| Formula | Symmetry | System | Method | Remark | Volume [Å³ per atom] | observed |
|---|---|---|---|---|---|---|
| BiIn$_{2}$Sb | P$\bar{4}$m2, tetragonal | - | PET-OMAD-S (machine-learned potential) | - | 36 | - |
| BrIIn$_{2}$ | P$\bar{1}$, triclinic | - | HSE06+D3(BJ) | doubtful: it relaxed to a cell whose proportions differ from the given one's by over 8% | 37 | - |
| GaInS$_{2}$Se | Cmc2$_{1}$, orthorhombic | -0.75% axial strain in the [010] direction | r²SCAN+D3(BJ) | - | 23 | - |
| AlNiSc | P$\bar{6}$2m, hexagonal | - | DFT (PBEsol) | - | 15 | - |
| Al$_{2}$CaO$_{4}$ | P2$_{1}$/m, monoclinic | biaxially strained by +0.8% in the (001) plane | SevenNet-0 (machine-learned potential) | - | 11 | unstrained Al2CaO4 (P21/c): volume 12.76 Å³/atom (diffraction) |
| HfIr$_{2}$Zn | Fm$\bar{3}$m, cubic | - | MACE-MPA-0 (machine-learned potential) | - | 16 | - |
| Ca2STe | R3m | - | WC | - | 36 | - |
| AuInNi$_{2}$ | P4/mmm, tetragonal | - | DFT (PBEsol) | - | 14 | - |
| AlGaScZn | Pmmm, orthorhombic | - | hybrid DFT (HSE06) | - | 17 | - |
| LaRuIrP2 | I-4m2 | - | SCAN | - | 18 | - |
| zinc-blende BeS | F$\bar{4}$3m, cubic | - | GAM | - | 15 | - |
| S$_{2}$Se$_{2}$SnTi | Pm, monoclinic | pressure: 2 GPa | rVV10 | - | 23 | - |
| Ti2Pt2InSb | I-42d | - | B1WC | - | 19 | - |
| Mg2Y2AgAu3 | I4mm | - | HSE12s | - | 21 | - |
| AgInMnZn | P4mm, tetragonal | - | DFT (PBEsol) | doubtful: it relaxed to a cell whose proportions differ from the given one's by over 8% | 16 | - |
| Al$_{4}$Ti$_{2}$Zr | I4/mmm, tetragonal | - | r²SCAN+rVV10 | - | 17 | - |